Calculations on ordered Sc0.5In0.5N (space group P3m1, trigonal) with MS2 yield a mean atomic volume of 15 Å^3/atom.
With CHGNet 0.3.0 (machine-learned potential), we obtain for BaRu2As2 (space group I4/mmm) (at 20 GPa) a mean atomic volume of 18 Å^3/atom.
With PET-MAD-S 1.6 (machine-learned potential), we obtain for BiCs3SbCl9 (space group P3m1, trigonal) a mean atomic volume of 34 Å^3/atom.
Calculations on delta-TiN (under biaxial strain of +2% in the (001) plane) with DFT (PBE) yield a lowest optical-branch frequency at the BZ center (negative for an imaginary mode) of 442.7 1/cm.
Calculations on a two-dimensional structure of MoS2 (both in-plane lattice constants changed by +2.4%) with HSE06@PBE yield a CBM depth below vacuum of 4.1 eV.
Calculations on Fe2Ni3 (space group P-3m1) with DFT (PBE) yield a formation enthalpy of 0.0 eV/atom.
Calculations on ordered Ge0.375Sn0.375Si0.25 (space group Cm, monoclinic) (at p = 1.5 GPa) with revPBE yield a N(EF) of 0.029 states/eV per atom.
With DFT-LDA, we obtain for a two-dimensional structure of As (uniaxial strain εyy = +3%, y in-plane and ⊥ shortest lattice vector) a strain energy Es of 1.439 meV atom⁻¹, a 2D uniaxial stress σ (positive in tension) of 0.385 N/m and a directionally averaged hole effective mass (harmonic mean) of 0.070 m_e.
With DFT (PBE), we obtain for PdCo12Nd6Mg4 (space group Im-3m, cubic) a mean atomic volume of 18 Å^3/atom.
Calculations on NiPdPtFe (space group Pmmm, orthorhombic) (under biaxial strain of -1.2% in the (010) plane) with WC yield a DOS within ~0.2 eV of EF of 0.874 states/eV per atom, a Fermi-surface average of vF of 3.182 10⁵ m/s, a spin polarization P close to the Fermi level of -53.89 % and a highest spin magnetic moment among all atomic sites of 3.199 Bohr magnetons.
With EAM (force field), we obtain for Co7Mo3W3 (space group R3m, rhombohedral) (uniaxial strain ε = +2% along [0001]) a mean atomic volume of 14 Å^3/atom.
Calculations on NbTi2Zr2N5 (space group Immm, orthorhombic) (under biaxial strain of +1.5% in the (100) plane) with MACE-MPA-0 (machine-learned potential) yield a strain energy Es of 6.346 meV atom⁻¹ and a mean biaxial stress (tension positive) of 6.063 GPa.
With MACE-MPA-0 (machine-learned potential), we obtain for TiSi (space group Fm-3m, cubic) (remark: without LO-TO splitting) a highest-frequency Γ mode without LO–TO splitting of 357 1/cm.
Calculations on NiWSi (space group Amm2, orthorhombic) with SevenNet-l3i5 (machine-learned potential) yield a formation enthalpy of -0.3 eV/atom.
Calculations on CuNd2O4 (space group Fmmm, orthorhombic) with DFT (PBEsol) yield a highest spin magnetic moment among all atomic sites of 2.870 Bohr magnetons. Measurements on CuNd2O4 (I4/mmm) find an ordered moment of 1.3 μB (for Nd, roughly, at 0.4 K, by neutron scattering, on a single crystal).
With DFT (PBE), we obtain for spinel ZnCr2S4 (space group Fd-3m) (-1.5% uniaxial strain along [001], other dimensions held) a lowest optical-branch frequency at the BZ center (negative for an imaginary mode) of 122.7 1/cm.